Computed values

[r²SCAN] hexagonal ordered W0.5Mo0.5C (#187): resistivity from phonons at 300 K (in the basal plane) = 9.593 μΩ cm, resistivity from phonons at 300 K (along c) = 11.70 μΩ cm, electron-phonon coupling constant λ = 0.170, electrons' mean free path at 300 K = 23.04 nm
[GGA-PBEsol] hexagonal NiS, at 15 GPa: resistivity from phonons at 300 K (in the basal plane) = 43.40 μΩ cm, resistivity from phonons at 300 K (along c) = 23.01 μΩ cm, electrons' mean free path at 300 K = 3.592 nm
[r²SCAN] hexagonal TiB2, at 1.5 GPa: resistivity from phonons at 300 K (in the basal plane) = 6.256 μΩ cm, resistivity from phonons at 300 K (along c) = 7.908 μΩ cm, electron-phonon coupling constant λ = 0.125, electrons' mean free path at 300 K = 38.20 nm; vs expt.: TiB2 (P6/mmm) at ambient pressure: resistivity = 6.6 μΩ cm (single crystal, 298 K), resistivity = 6.5 μΩ cm (single crystal, along c, 293 K)
[r²SCAN] 4H-Ag (P63/mmc), started as P63/mmc: resistivity from phonons at 300 K (in the basal plane) = 1.918 μΩ cm, resistivity from phonons at 300 K (along c) = 1.916 μΩ cm, electron-phonon coupling constant λ = 0.150, electrons' mean free path at 300 K = 46.07 nm; vs expt.: Ag (Fm-3m): resistivity = 1.63 μΩ cm (293 K), resistivity = 1.59 μΩ cm (bulk), electron–phonon coupling constant = 0.1 (empirical, from tunnelling, Tc and specific heat)
[GGA-PBEsol] C15 Zn2Hf, (001) plane strained biaxially by -0.8%: resistivity from phonons at 300 K (in the basal plane) = 72.13 μΩ cm, resistivity from phonons at 300 K (along c) = 63.81 μΩ cm, electron-phonon coupling constant λ = 0.751, electrons' mean free path at 300 K = 1.872 nm
[GGA-PBEsol] γ-MoC (P-6m2): resistivity from phonons at 300 K (in the basal plane) = 7.230 μΩ cm, resistivity from phonons at 300 K (along c) = 8.527 μΩ cm, electron-phonon coupling constant λ = 0.174, electrons' mean free path at 300 K = 23.28 nm; vs expt.: MoC (hexagonal): resistivity = 50 μΩ cm; MoC (phase not stated): resistivity = 49 μΩ cm (293 K), electron–phonon coupling constant = 0.67
[GGA-PBEsol] hexagonal WTaN2 (#187) (remark: doubtful): resistivity from phonons at 300 K (in the basal plane) = 30.99 μΩ cm, resistivity from phonons at 300 K (along c) = 24.42 μΩ cm, electron-phonon coupling constant λ = 1.040
[GGA-PBEsol] hexagonal AgLi (#187), in the unit cell of LiPt (remark: doubtful): resistivity from phonons at 300 K (in the basal plane) = 4.971 μΩ cm, electron-phonon coupling constant λ = 0.301, electrons' mean free path at 300 K = 16.21 nm
[GGA-PBEsol] AlB2-type ZrB2 (#191), at 2.5 GPa: resistivity from phonons at 300 K (in the basal plane) = 4.324 μΩ cm, resistivity from phonons at 300 K (along c) = 5.436 μΩ cm, electron-phonon coupling constant λ = 0.113, electrons' mean free path at 300 K = 52.54 nm; vs expt.: ZrB2 (P6/mmm) at ambient pressure: resistivity = 6.36 μΩ cm (polycrystal, 99% dense, 298 K, van der Pauw), resistivity = 9.2 μΩ cm (298 K)
[GGA-PBEsol] tetragonal Al3Ag (#139): resistivity from phonons at 300 K (in the basal plane) = 6.157 μΩ cm, resistivity from phonons at 300 K (along c) = 6.849 μΩ cm, electron-phonon coupling constant λ = 0.536, electrons' mean free path at 300 K = 10.97 nm
[r²SCAN] hexagonal NbC (#187), in the unit cell of MoC: resistivity from phonons at 300 K (in the basal plane) = 43.92 μΩ cm, resistivity from phonons at 300 K (along c) = 41.04 μΩ cm, electron-phonon coupling constant λ = 1.535, electrons' mean free path at 300 K = 1.903 nm; vs expt.: unstrained NbC (Fm-3m): resistivity = 20 μΩ cm; unstrained NbC (cubic (A1), Fm-3m): resistivity = 35 μΩ cm; unstrained NbC (rocksalt, Fm-3m): electron–phonon coupling constant = 0.848 (single crystal, by McMillan's formula, resistivity and susceptibility with McMillan equation)
[r²SCAN] RuIr (P4/mmm): resistivity from phonons at 300 K (in the basal plane) = 6.571 μΩ cm, resistivity from phonons at 300 K (along c) = 6.519 μΩ cm, electron-phonon coupling constant λ = 0.542, electrons' mean free path at 300 K = 6.636 nm
[GGA-PBEsol] MAX-phase InZr2N: resistivity from phonons at 300 K (in the basal plane) = 28.49 μΩ cm, resistivity from phonons at 300 K (along c) = 28.77 μΩ cm, electron-phonon coupling constant λ = 0.331, electrons' mean free path at 300 K = 7.790 nm
[r²SCAN] BaAlSi (P-6m2), on the lattice of BaAlGe: resistivity from phonons at 300 K (in the basal plane) = 60.05 μΩ cm, resistivity from phonons at 300 K (along c) = 228.8 μΩ cm, electron-phonon coupling constant λ = 0.777, electrons' mean free path at 300 K = 2.974 nm
[r²SCAN] trigonal Mo2W (#164): resistivity from phonons at 300 K (in the basal plane) = 5.640 μΩ cm, resistivity from phonons at 300 K (along c) = 5.361 μΩ cm, electron-phonon coupling constant λ = 0.355, electrons' mean free path at 300 K = 14.47 nm
[GGA-PBEsol] alpha-Ti (#194), at 1.5 GPa: resistivity from phonons at 300 K (in the basal plane) = 51.22 μΩ cm, resistivity from phonons at 300 K (along c) = 48.76 μΩ cm, electron-phonon coupling constant λ = 0.645, electrons' mean free path at 300 K = 2.583 nm; vs expt.: Ti (P63/mmc) at ambient pressure: electron–phonon coupling constant = 0.38 (empirical, from tunnelling, Tc and specific heat); Ti (hexagonal, P63/mmc) at ambient pressure: resistivity = 48 μΩ cm (single crystal, along c, 298 K); Ti (α, hexagonal close-packed, P63/mmc) at ambient pressure: resistivity = 45.35 μΩ cm (single crystal, in the basal plane, 298 K)